First-principles data

formula & space group & system & method & remark & result & observed \\
\hline
LaNiZnAl & R3m & - & r2SCAN+rVV10 & - & DOS near EF (about ±0.2 eV) 0.768 states/eV per atom; mean Fermi velocity ⟨vF⟩ 3.199 10⁵ m/s; unscreened plasma energy averaged over polarisation directions 3.924 eV; basal-plane Drude plasma energy ħω_p 4.302 eV; c-axis Drude plasma frequency 3.030 eV; directionally averaged resistivity–mean free path product 14.45 10⁻¹⁶ Ω m² & - \\
ZrMoNiSi3 & Amm2, #38 & - & MS-B86bl & - & calculated band-gap energy 0.0 eV & - \\
NaRa2O6Br & Fm-3m & -1.5% biaxial strain in the (001) plane & PET-MAD-S 1.6+D3(BJ) (machine-learned potential) & - & average volume per atom 14 Å³/atom & - \\
CsNaIn2Br4 & P2/m & - & r2SCAN & - & harmonic average of the effective mass of holes over crystal directions 1.067 m_0 & - \\
NbRuSi & P4/nmm, #129 & - & r2SCAN & - & phonon-limited in-plane resistivity ρab at 300 K 32.65 uOhm cm; phonon-limited resistivity along the c axis at 300 K 76.41 uOhm cm; electron-phonon mass enhancement parameter λ 0.645; conduction-electron mean free path at 300 K 2.922 nm & - \\
Sc2AgGa3 & Pmm2, #25 & - & PBEsol & - & average volume per atom 18 Å³/atom & - \\
L12-ordered CoPt3 & - & -1.5% biaxial strain in the (001) plane & PBEsol & - & net magnetization 0.7 μ_B/atom & unstrained Co0.25Pt0.75 (Pm-3m): saturation moment per atom = 0.61 μB \\
TiNbMoGe & P4mm, #99 & - & PET-OMat-S (machine-learned potential) & - & average volume per atom 16 Å³/atom & - \\
Co4HfNbSi4 & Cmmm, #65 & +2.4% uniaxial strain along [100] & HSE06 & - & calculated band-gap energy 0.0 eV & - \\
PtAuAl2 & Fm-3m & - & TM & - & formation energy per atom -0.5 eV per atom & - \\
LaPtAl4Ge2 & R-3m, #166 & - & r2SCAN & - & average volume per atom 20 Å³/atom & - \\
NaNiCl3 & R-3 & - & r2SCAN & - & average volume per atom 21 Å³/atom & - \\
HgSnCl6 & R-3, #148 & - & LDA & - & θD from the mean sound velocity 192.5 K & - \\
digallium pentatelluride (Ga2Te5) & I4/m, #87 & - & PBEsol & - & K0 23 GPa & - \\
AgTl2AsS2 & I-4m2, #119 & at 1 GPa & HSE06 & - & calculated band-gap energy 0.0 eV & - \\
HfZrPtSe6 & P3m1, #156 & +1% biaxial strain in the (0001) plane & sX-LDA & doubtful: the gap is so narrow that the bands may be crossed or inverted & calculated band-gap energy 0.1 eV & - \\
Mn5Sn & Cmmm, #65 & on the lattice of Mn5Ge & PBEsol & - & mean distance to the closest neighbouring atom 2.355 Å; average nearest-neighbor distance at the 12-coordinate Sn site 2.591 Å & - \\
AgTl2AsTe2 & I-4m2, #119 & - & mBEEF & - & formation energy per atom -0.1 eV per atom & - \\
MgPbF6 & Fm-3m & - & PBEsol & - & K0 69 GPa & - \\
potassium hexafluoroniobate (KNbF6) & Fm-3m, #225 & - & SevenNet-0 (machine-learned potential) & - & average volume per atom 25 Å³/atom & KNbF6 (P-4c2): volume = 16.85 Å³/atom (diffraction) \\
MgZnSe2 & P-4m2, #115 & +1.5% shear strain between [100] and [001] & r2SCAN & - & mean distance to the closest neighbouring atom 2.489 Å; shortest Se nearest-neighbour distance 2.467 Å; maximum distance from Se to its first-shell neighbors 2.559 Å & - \\
scandium(III) sulfide (Sc2S3) & C2/m, #12 & - & r2SCAN & - & average volume per atom 21 Å³/atom & - \\
Cu2Ga2SeS3 & C2, #5 & - & r2SCAN & - & average volume per atom 19 Å³/atom & - \\
AuB4 & R-3m, #166 & - & r2SCAN & - & DOS near EF (about ±0.2 eV) 0.302 states/eV per atom; unscreened plasma energy averaged over polarisation directions 5.327 eV; basal-plane Drude plasma energy ħω_p 5.435 eV; c-axis Drude plasma frequency 5.104 eV; directionally averaged resistivity–mean free path product 11.46 10⁻¹⁶ Ω m²; in-plane ρλ product 11.39 10⁻¹⁶ Ω m² & - \\